DFT results

GLLB-SC gives CuAlF4 (space group Cmmm) a computed smallest direct gap of 3.623 eV.
HSE06@PBE predicts that Ca4PSbO (space group I4mm) (under biaxial strain of +0.8% in the (001) plane) has a computed smallest direct gap of 2.215 eV.
GLLB-SC predicts that HfAsI (space group P3m1) (ε_biax = +2% in the (0001) plane, all other strains zero) has a computed smallest direct gap of 2.597 eV.
PBEsol gives Sc5AlN6 (space group C2/m) (remark: doubtful: the gap is so narrow that the bands may be crossed or inverted) a computed smallest direct gap of 0.595 eV.
r2SCAN predicts that Sc3AlN4 (space group Cmmm) (under biaxial strain of -0.8% in the (001) plane) has a computed smallest direct gap of 0.576 eV.
LDA gives cubic BaSnO3 (space group Pm-3m) (started as R3m) a computed smallest direct gap of 0.778 eV. Measurements on it find a smallest direct gap of 3.1 eV (cubic perovskite, single crystal, optical transmission).
PW91 predicts that Al2PAs (space group R3m) has a computed smallest direct gap of 2.147 eV.
PBEsol gives Pb2ZrSnO6 (space group Fm-3m) a computed smallest direct gap of 2.489 eV.
PBE gives Sc5In2N7 (space group R-3m) (under biaxial strain of +2.25% in the (0001) plane) a computed smallest direct gap of 1.665 eV.
PBEsol gives a free-standing 2D crystal of WMoTe4 (isotropic in-plane strain of +0.5%) a computed smallest direct gap of 1.113 eV.
RPBE predicts that ZrSnSe4 (space group I-4) (ε_biax = +4.5% in the (110) plane, all other strains zero) has a computed smallest direct gap of 0.848 eV.
HSE06@PBE predicts that LiInHf2O6 (space group Pmm2) (at 12 GPa) has a computed smallest direct gap of 2.847 eV.
PBE predicts that Mg3Zn5O8 (space group P3m1) (P3m1 order with 25% unlike pairs) has a computed smallest direct gap of 1.321 eV.
rSCAN predicts that SrPbZr2O6 (space group Pmm2) has a computed smallest direct gap of 3.751 eV.
GW (G₀W₀@PBE) predicts that In3P2As (space group P3m1) has a computed smallest direct gap of 0.656 eV.
HSE06 gives vacancy-ordered double perovskite cesium hexachlorotellurate(IV) (-2.4% uniaxial deformation along [110]) a computed smallest direct gap of 3.700 eV.